First-principles data

beta-NaFeO2-type MgSiN₂ / Boltzmann equation in r2SCAN / coherence fraction κC/(κP + κC) at room temperature from r2SCAN BTE calculations: 0.53 % / highest-to-lowest directional ratio of lattice thermal conductivity κl at room temperature obtained by solving the BTE with r2SCAN force constants: 1.13 / 300 K lattice thermal conductivity (LTC) in the lowest-κ direction from r2SCAN Boltzmann transport calculations: 53.70 W m⁻¹ K⁻¹ / average frequency-normalised phonon linewidth at room temperature (Boltzmann transport, r2SCAN): 0.41 % / Tr(κL)/3 at room temperature from DFT (r2SCAN) and the Boltzmann transport equation: 58.37 W m⁻¹ K⁻¹ / average lattice thermal conductivity at room temperature for a grain size of 20 nm (r2SCAN): 10.39 W m⁻¹ K⁻¹ [expt.: thermal conductivity = 23 W/(m K) (ceramic, 300 K)]
GaAlAsP [R3m] / Boltzmann equation in r2SCAN / coherence fraction κC/(κP + κC) at room temperature from r2SCAN BTE calculations: 0.13 % / highest-to-lowest directional ratio of lattice thermal conductivity κl at room temperature obtained by solving the BTE with r2SCAN force constants: 1.14 / 300 K lattice thermal conductivity (LTC) in the lowest-κ direction from r2SCAN Boltzmann transport calculations: 45.46 W m⁻¹ K⁻¹ / average frequency-normalised phonon broadening at room temperature at the r2SCAN level: 0.5 % / Tr(κL)/3 at room temperature from DFT (r2SCAN) and the Boltzmann transport equation: 49.66 W m⁻¹ K⁻¹
CoScTe [F4̄3m] / Boltzmann equation in r2SCAN / coherence fraction κC/(κP + κC) at room temperature from r2SCAN BTE calculations: 0.40 % / highest-to-lowest directional ratio of lattice thermal conductivity κl at room temperature obtained by solving the BTE with r2SCAN force constants: 1.00 / 300 K lattice thermal conductivity (LTC) in the lowest-κ direction from r2SCAN Boltzmann transport calculations: 15.01 W m⁻¹ K⁻¹ / average frequency-normalised phonon linewidth at room temperature (Boltzmann transport, r2SCAN): 0.44 % / orientationally averaged κ_lat at room temperature from r2SCAN: 15.01 W m⁻¹ K⁻¹
HgZn₂Te₃ [Cc] / Boltzmann equation in r2SCAN / coherence fraction κC/(κP + κC) at room temperature from r2SCAN BTE calculations: 5.82 % / highest-to-lowest directional ratio of lattice thermal conductivity κl at room temperature obtained by solving the BTE with r2SCAN force constants: 1.21 / 300 K lattice thermal conductivity (LTC) in the lowest-κ direction from r2SCAN Boltzmann transport calculations: 1.56 W m⁻¹ K⁻¹ / average frequency-normalised phonon linewidth at room temperature (Boltzmann transport, r2SCAN): 2.36 % / Tr(κL)/3 at room temperature from DFT (r2SCAN) and the Boltzmann transport equation: 1.74 W m⁻¹ K⁻¹
BaCa2P2 [P-3m1] / Boltzmann equation in r2SCAN+rVV10 / coherence fraction κC/(κP + κC) at room temperature from r2SCAN BTE calculations: 2.29 % / highest-to-lowest directional ratio of lattice thermal conductivity κl at room temperature obtained by solving the BTE with r2SCAN force constants: 1.28 / 300 K lattice thermal conductivity (LTC) in the lowest-κ direction from r2SCAN Boltzmann transport calculations: 3.55 W m⁻¹ K⁻¹ / average frequency-normalised phonon linewidth at room temperature (Boltzmann transport, r2SCAN): 1.55 % / average κ_lat (r2SCAN+vdW, 300 K): 4.22 W m⁻¹ K⁻¹
ZnInAsSe [R3m] / Boltzmann equation in r2SCAN+rVV10 / coherence fraction κC/(κP + κC) at room temperature from r2SCAN BTE calculations: 1.00 % / highest-to-lowest directional ratio of lattice thermal conductivity κl at room temperature obtained by solving the BTE with r2SCAN force constants: 1.08 / 300 K lattice thermal conductivity (LTC) in the lowest-κ direction from r2SCAN Boltzmann transport calculations: 9.84 W m⁻¹ K⁻¹ / average frequency-normalised phonon linewidth at room temperature (Boltzmann transport, r2SCAN): 1.60 % / average κ_lat (r2SCAN+vdW, 300 K): 10.1 W m⁻¹ K⁻¹
ZnAlSbTe [R3m] / Boltzmann equation in r2SCAN+rVV10 / coherence fraction κC/(κP + κC) at room temperature from r2SCAN BTE calculations: 0.32 % / ratio of the largest to the smallest principal lattice thermal conductivity at room temperature in r2SCAN with van der Waals interactions: 1.11 / smallest principal value of the lattice thermal conductivity tensor at room temperature from r²SCAN with van der Waals interactions: 15.23 W m⁻¹ K⁻¹ / mean relative phonon linewidth at room temperature (dispersion-corrected r2SCAN): 0.7 % / Tr(κL)/3 at room temperature from DFT (r2SCAN) and the Boltzmann transport equation: 16.34 W m⁻¹ K⁻¹
LuInO₃ [P6₃cm] / Boltzmann equation in r2SCAN / coherence fraction κC/(κP + κC) at room temperature from r2SCAN BTE calculations: 5.12 % / highest-to-lowest directional ratio of lattice thermal conductivity κl at room temperature obtained by solving the BTE with r2SCAN force constants: 1.21 / 300 K lattice thermal conductivity (LTC) in the lowest-κ direction from r2SCAN Boltzmann transport calculations: 8.82 W m⁻¹ K⁻¹ / average frequency-normalised phonon linewidth at room temperature (Boltzmann transport, r2SCAN): 2.05 % / orientationally averaged κ_lat at room temperature from r2SCAN: 9.43 W m⁻¹ K⁻¹
tetragonal TlSe / Boltzmann equation in r2SCAN+rVV10 / coherence fraction κC/(κP + κC) at room temperature from r2SCAN BTE calculations: 13.80 % / highest-to-lowest directional ratio of lattice thermal conductivity κl at room temperature obtained by solving the BTE with r2SCAN force constants: 2.52 / 300 K lattice thermal conductivity (LTC) in the lowest-κ direction from r2SCAN Boltzmann transport calculations: 0.37 W m⁻¹ K⁻¹ / average frequency-normalised phonon linewidth at room temperature (Boltzmann transport, r2SCAN): 7.07 % / Tr(κL)/3 at room temperature from DFT (r2SCAN) and the Boltzmann transport equation: 0.56 W m⁻¹ K⁻¹ / average lattice thermal conductivity at room temperature for a grain size of 20 nm (r2SCAN+rVV10): 0.432 W m⁻¹ K⁻¹ [expt.: thermal conductivity = 0.5 W/(m K) (300 K)]
SrAl₂S₄ [Cccm] / Boltzmann equation in r2SCAN / coherence fraction κC/(κP + κC) at room temperature from r2SCAN BTE calculations: 4.00 % / highest-to-lowest directional ratio of lattice thermal conductivity κl at room temperature obtained by solving the BTE with r2SCAN force constants: 3.62 / 300 K lattice thermal conductivity (LTC) in the lowest-κ direction from r2SCAN Boltzmann transport calculations: 2.29 W m⁻¹ K⁻¹ / average frequency-normalised phonon linewidth at room temperature (Boltzmann transport, r2SCAN): 1.50 % / Tr(κL)/3 at room temperature from DFT (r2SCAN) and the Boltzmann transport equation: 4.32 W m⁻¹ K⁻¹ / average lattice thermal conductivity at room temperature for a grain size of 20 nm (r2SCAN): 2.24 W m⁻¹ K⁻¹
ZnInAsTe [R3m] / Boltzmann equation in r2SCAN / coherence fraction κC/(κP + κC) at room temperature from r2SCAN BTE calculations: 0.57 % / maximum-to-minimum directional phonon thermal conductivity ratio at room temperature from the r²SCAN functional: 1.24 / minimum over directions of the r2SCAN lattice thermal conductivity (LTC) at room temperature: 10.14 W m⁻¹ K⁻¹ / average frequency-normalised phonon broadening at room temperature at the r2SCAN level: 1.5 % / Tr(κL)/3 at room temperature from DFT (r2SCAN) and the Boltzmann transport equation: 11.77 W m⁻¹ K⁻¹
orthorhombic MgGeN₂ [Pna2₁] / Boltzmann equation in r2SCAN / coherence fraction κC/(κP + κC) at room temperature from r2SCAN BTE calculations: 0.00 % / highest-to-lowest directional ratio of lattice thermal conductivity κl at room temperature obtained by solving the BTE with r2SCAN force constants: 1.08 / 300 K lattice thermal conductivity (LTC) in the lowest-κ direction from r2SCAN Boltzmann transport calculations: 62.58 W m⁻¹ K⁻¹ / average frequency-normalised phonon broadening at room temperature at the r2SCAN level: 0.4 % / orientationally averaged κ_lat at room temperature from r2SCAN: 65.4 W m⁻¹ K⁻¹
SrZrTeO6 [P312] / Boltzmann equation in r2SCAN / coherence fraction κC/(κP + κC) at room temperature from r2SCAN BTE calculations: 2.96 % / highest-to-lowest directional ratio of lattice thermal conductivity κl at room temperature obtained by solving the BTE with r2SCAN force constants: 1.76 / 300 K lattice thermal conductivity (LTC) in the lowest-κ direction from r2SCAN Boltzmann transport calculations: 3.43 W m⁻¹ K⁻¹ / average frequency-normalised phonon broadening at room temperature at the r2SCAN level: 1.5 % / orientationally averaged κ_lat at room temperature from r2SCAN: 5.18 W m⁻¹ K⁻¹
CuBe₂GaTe₄ [I4̄2m] / Boltzmann equation in r2SCAN+rVV10 / coherence fraction κC/(κP + κC) at room temperature from r2SCAN BTE calculations: 0.32 % / highest-to-lowest directional ratio of lattice thermal conductivity κl at room temperature obtained by solving the BTE with r2SCAN force constants: 1.19 / 300 K lattice thermal conductivity (LTC) in the lowest-κ direction from r2SCAN Boltzmann transport calculations: 18.94 W m⁻¹ K⁻¹ / average frequency-normalised phonon linewidth at room temperature (Boltzmann transport, r2SCAN): 0.64 % / Tr(κL)/3 at room temperature from DFT (r2SCAN) and the Boltzmann transport equation: 21.37 W m⁻¹ K⁻¹
DyAgTe2 [P-421m] / Boltzmann equation in r2SCAN / coherence fraction κC/(κP + κC) at room temperature from r2SCAN BTE calculations: 16.00 % / highest-to-lowest directional ratio of lattice thermal conductivity κl at room temperature obtained by solving the BTE with r2SCAN force constants: 1.01 / 300 K lattice thermal conductivity (LTC) in the lowest-κ direction from r2SCAN Boltzmann transport calculations: 1.01 W m⁻¹ K⁻¹ / average frequency-normalised phonon broadening at room temperature at the r2SCAN level: 6.1 % / Tr(κL)/3 at room temperature from DFT (r2SCAN) and the Boltzmann transport equation: 1.01 W m⁻¹ K⁻¹
CuGa₃As₂Se₂ [P4̄m2] / Boltzmann equation in r2SCAN+rVV10 / coherence fraction κC/(κP + κC) at room temperature from r2SCAN BTE calculations: 0.99 % / highest-to-lowest directional ratio of lattice thermal conductivity κl at room temperature obtained by solving the BTE with r2SCAN force constants: 1.54 / 300 K lattice thermal conductivity (LTC) in the lowest-κ direction from r2SCAN Boltzmann transport calculations: 8.46 W m⁻¹ K⁻¹ / average frequency-normalised phonon linewidth at room temperature (Boltzmann transport, r2SCAN): 1.27 % / Tr(κL)/3 at room temperature from DFT (r2SCAN) and the Boltzmann transport equation: 11.50 W m⁻¹ K⁻¹
Ho₂C₂Te [C2/c] / Boltzmann equation in r2SCAN / coherence fraction κC/(κP + κC) at room temperature from r2SCAN BTE calculations: 5.65 % / average frequency-normalised phonon linewidth at room temperature (Boltzmann transport, r2SCAN): 2.67 %
B₂O₃-I / Boltzmann equation in r2SCAN / coherence fraction κC/(κP + κC) at room temperature from r2SCAN BTE calculations: 4.35 % / highest-to-lowest directional ratio of lattice thermal conductivity κl at room temperature obtained by solving the BTE with r2SCAN force constants: 2.19 / 300 K lattice thermal conductivity (LTC) in the lowest-κ direction from r2SCAN Boltzmann transport calculations: 4.97 W m⁻¹ K⁻¹ / average frequency-normalised phonon linewidth at room temperature (Boltzmann transport, r2SCAN): 1.15 % / orientationally averaged κ_lat at room temperature from r2SCAN: 8.93 W m⁻¹ K⁻¹ [expt.: B2O3 (amorphous): thermal conductivity = 0.58 W/(m K) (300 K)]
ZnAlAsS [R3m] / Boltzmann equation in r2SCAN / coherence fraction κC/(κP + κC) at room temperature from r2SCAN BTE calculations: 1.00 % / highest-to-lowest directional ratio of lattice thermal conductivity κl at room temperature obtained by solving the BTE with r2SCAN force constants: 1.00 / minimum over directions of the r2SCAN lattice thermal conductivity (LTC) at room temperature: 17.5 W m⁻¹ K⁻¹ / average frequency-normalised phonon linewidth at room temperature (Boltzmann transport, r2SCAN): 1.00 % / Tr(κL)/3 at room temperature from DFT (r2SCAN) and the Boltzmann transport equation: 17.55 W m⁻¹ K⁻¹
Sr5Ga6O14 [P21/c] / Boltzmann equation in r2SCAN / coherence fraction κC/(κP + κC) at room temperature from r2SCAN BTE calculations: 38.61 % / maximum-to-minimum directional phonon thermal conductivity ratio at room temperature from the r²SCAN functional: 1.52 / minimum over directions of the r2SCAN lattice thermal conductivity (LTC) at room temperature: 1.11 W m⁻¹ K⁻¹ / average frequency-normalised phonon broadening at room temperature at the r2SCAN level: 3.2 %
Al₂SiS [I4̄2d] / Boltzmann equation in r2SCAN / coherence fraction κC/(κP + κC) at room temperature from r2SCAN BTE calculations: 1.30 % / highest-to-lowest directional ratio of lattice thermal conductivity κl at room temperature obtained by solving the BTE with r2SCAN force constants: 1.02 / 300 K lattice thermal conductivity (LTC) in the lowest-κ direction from r2SCAN Boltzmann transport calculations: 23.66 W m⁻¹ K⁻¹ / average frequency-normalised phonon linewidth at room temperature (Boltzmann transport, r2SCAN): 0.85 % / Tr(κL)/3 at room temperature from DFT (r2SCAN) and the Boltzmann transport equation: 24.00 W m⁻¹ K⁻¹ / average lattice thermal conductivity at room temperature for a grain size of 20 nm (r2SCAN): 5.98 W m⁻¹ K⁻¹
Cu₃SbTe₄ [I4̄2m] / Boltzmann equation in r2SCAN / coherence fraction κC/(κP + κC) at room temperature from r2SCAN BTE calculations: 1.58 % / average frequency-normalised phonon linewidth at room temperature (Boltzmann transport, r2SCAN): 1.50 %
Ba₄In₆O₁₃ [Iba2] / Boltzmann equation in r2SCAN / coherence fraction κC/(κP + κC) at room temperature from r2SCAN BTE calculations: 38.22 % / average frequency-normalised phonon linewidth at room temperature (Boltzmann transport, r2SCAN): 4.25 % / orientationally averaged κ_lat at room temperature from r2SCAN: 1.62 W m⁻¹ K⁻¹
Na2ZnSnO4 [P2/m] / Boltzmann equation in r2SCAN / coherence fraction κC/(κP + κC) at room temperature from r2SCAN BTE calculations: 6.46 % / highest-to-lowest directional ratio of lattice thermal conductivity κl at room temperature obtained by solving the BTE with r2SCAN force constants: 1.96 / 300 K lattice thermal conductivity (LTC) in the lowest-κ direction from r2SCAN Boltzmann transport calculations: 3.93 W m⁻¹ K⁻¹ / average frequency-normalised phonon linewidth at room temperature (Boltzmann transport, r2SCAN): 3.19 % / Tr(κL)/3 at room temperature from DFT (r2SCAN) and the Boltzmann transport equation: 5.68 W m⁻¹ K⁻¹ / average lattice thermal conductivity at room temperature for a grain size of 20 nm (r2SCAN): 3.13 W m⁻¹ K⁻¹